We ran r2SCAN meta-GGA on a free-standing 2D crystal of mercury(II) bromide (HgBr2) and found that its electron affinity χ is 4.80 eV. We ran DFT-LDA on TiSeTe (Pm) (on the lattice of MoSeTe) and found that its computed band gap Eg is 0.00 eV. We ran DFT (PBE) on monoclinic MgZnSn2O6 (Cm, monoclinic) (remark: doubtful) and found that its directionally averaged hole effective mass (harmonic mean) is 5.162 m_0. When HfSi2O6 (C222) is calculated with DFT (PBEsol), the average volume per atom is 17.0 Å³ per atom. When monoclinic RbLi7Mn2O6 (C2/m, monoclinic) is calculated with r2SCAN meta-GGA, the magnetic moment is 0.00 Bohr magnetons per atom. When Ba3TaTi2O9 (P4/mmm) (+1% biaxial strain in the (001) plane) is calculated with r2SCAN meta-GGA, the N(E) within ~0.4 eV of EF is 0.196 states/eV per atom, the total energy per atom referenced to zero strain is 2.720 meV/atom and the average in-plane stress (σxx + σyy)/2 (tensile > 0) is 3.542 GPa. When cubic nickel (Ni) (Fm-3m, cubic) is calculated with CHGNet 0.3.0 (machine-learned potential), the Voigt–Reuss–Hill shear modulus is 68.72 GPa, the polycrystalline Young's modulus (Hill) is 186.4 GPa, the second-order elastic constant C11 is 268.6 GPa, the second-order elastic constant C12 is 189.8 GPa, the second-order elastic constant C44 is 99.71 GPa and the Poisson's ratio from the Hill-averaged bulk and shear moduli is 0.356. Measurements on Ni (Fm-3m) find a shear modulus of 78.5 GPa (mean of published measurements), a Young's modulus of 210 GPa (approximate), a C11 of 261.2 GPa (0 K), a C12 of 147.3 GPa (cubic, single crystal, 298 K), a C44 of 124.2 GPa (fcc) and a Poisson's ratio of 0.31 (fcc, 298 K). When monoclinic CrVTe4 (P2/m, monoclinic) ([010]–[001] shear strain: +3.6%) is calculated with rev-vdW-DF2, the average nearest-neighbor distance ⟨dNN⟩ is 2.682 Å, the minimum first-shell distance around V is 2.695 Å and the maximum first-shell bond length around vanadium is 2.719 Å. When a free-standing 2D crystal of TeMoO6 (with the lattice vectors of WMoO6) is calculated with DFT (PBEsol) (remark: doubtful), the electron affinity χ is 8.03 eV. We ran DFT (PBE) on LaYAl2O6 (R32) (-2.4% biaxial strain in the (0001) plane) and found that its relative change in the (0001) interplanar spacing is 1.212 %. When rhombohedral PtCo3SnS2 (R-3m, rhombohedral) is calculated with RPBE, the magnetic moment is 0.41 Bohr magnetons per atom. We ran r2SCAN+rVV10 on hexagonal FeCoSn2 (P6/mmm, hexagonal) (remark: doubtful: it includes the strain energy of another functional's geometry) and found that its E_f is 0.04 eV/atom. When trigonal Rb2PdC2 (P-3m1, trigonal) is calculated with DFT (PBE), the frequency of the lowest Γ-point optical mode (negative values denote imaginary frequencies) is 37.91 cm-1, the relative permittivity εr (electronic contribution, averaged over directions) is 5.041 and the long-wavelength index of refraction (isotropic average) is 2.245. When monoclinic SbPO5 (Cc, monoclinic) is calculated with DFT (PBE), the frequency of the lowest Γ-point optical mode (negative values denote imaginary frequencies) is 47.51 cm-1. We ran PBE+D3(BJ) on Ti3ReS8 (P-6m2) and found that its density ρ is 4.526 g cm⁻³, its average nearest-neighbor distance ⟨dNN⟩ is 2.413 Å, its a-axis length is 3.277 Å, its cell parameter along the c axis is 23.14 Å and its average nearest-neighbor distance at the 6-coordinate Ti site is 2.420 Å. When monoclinic In3Ga2AlN6 (Cm, monoclinic) is calculated with GFN1-xTB (tight binding), the frequency of the lowest Γ-point optical mode (negative values denote imaginary frequencies) is 66.92 cm-1.